Within GGA-PBEsol, CoAgCu3 (space group R3m) is found to have a net magnetic moment μ of 0.31 μB/atom.
Within HSE06@PBE, MgSe2 (space group Pa-3) (on the lattice of MgTe2) is found to have a computed smallest direct gap of 2.396 eV.
Within EAM (force field), rhombohedral Ti$_2$CuAl$_2$ (space group R3m) (remark: without LO-TO splitting) is found to have an ω$_{max}$(Γ) of 278 cm⁻¹.
YbBi2O4I (space group P4/mmm) was studied in MACE-MPA-0 (machine-learned potential), where its elastic stiffness coefficient c$_{11}$ equals 98.87 GPa, its elastic stiffness coefficient c$_{12}$ equals 66.42 GPa, its elastic stiffness coefficient c$_{13}$ equals 16.76 GPa, its elastic stiffness coefficient c$_{33}$ equals 39.08 GPa and its elastic stiffness coefficient c$_{44}$ equals 0.18 GPa.
Within HISS, Sr6AlGaO2 (space group P4/mmm) (P4/mmm order with 67% unlike pairs) is found to have a mean density of states in a window of roughly ±0.4 eV centred on E$_F$ of 0.572 states/eV per atom.
V5Se2 (space group I4/mmm) (+4.5% shear strain between [100] and [001]) was studied in DFT-LDA, where its computed bandgap equals 0.00 eV.
Ti4CoCu3 (space group Pmm2) was studied in GGA-PBEsol, where its mean density of states in a window of roughly ±0.2 eV centred on E$_F$ equals 1.075 states/eV per atom, its spin polarisation in the vicinity of the Fermi level equals 5.88 % and its maximum local spin moment equals 0.153 μ_B.
Within PBEsol+D3(BJ), monoclinic SrHOI (space group C2/m) is found to have a m$_e$* of 0.31 mₑ.
Within DFT-LDA, hexagonal MnAl$_2$Ga (space group P6$_3$/mmc) (moments aligned ↑↑↓↓) is found to have a mean density of states in a window of roughly ±0.4 eV centred on E$_F$ of 0.870 states/eV per atom and a maximum local spin moment of 0.694 μ_B.
Within GLLB-SC, cubic AgBC$_4$N$_4$ (space group P$\bar{4}$3m) (under 6 GPa pressure) (remark: doubtful) is found to have a directionally averaged hole effective mass (harmonic mean) of 3.234 mₑ.
monoclinic PbGeBr$_4$ (space group C2/m) was studied in rVV10, where its m$_e$* equals 0.36 mₑ.
Within r²SCAN, tetragonal Be$_{12}$V (space group I4/mmm) is found to have a density ρ of 2.449 g cm⁻³, an average nearest-neighbor distance of 2.147 Å, a lattice parameter a of 7.220 Å, a c-axis lattice parameter of 4.138 Å and a mean distance between the vanadium site and the 20 closest atoms of 2.635 Å. When it is measured, the density is 2.367 g/cm³ (X-ray density) and a = 7.278, c = 4.212 Å.
Nb3HfSi2Sn2 (space group P-6m2) was studied in PET-OMat-S (machine-learned potential), where its bulk elastic modulus equals 127 GPa.
orthorhombic Sc$_2$S$_3$ (space group Fddd) (under 0.5 GPa pressure) was studied in PET-OMat-S (machine-learned potential), where its V/N equals 21.3 Å3/atom.
rhombohedral RbPbBr$_3$ (space group R$\bar{3}$c) was studied in DFT-LDA, where its computed bandgap equals 2.01 eV.
Within r²SCAN, orthorhombic In$_2$Ga$_2$PAsSb$_2$ (space group Amm2) is found to have a V/N of 27.9 Å3/atom.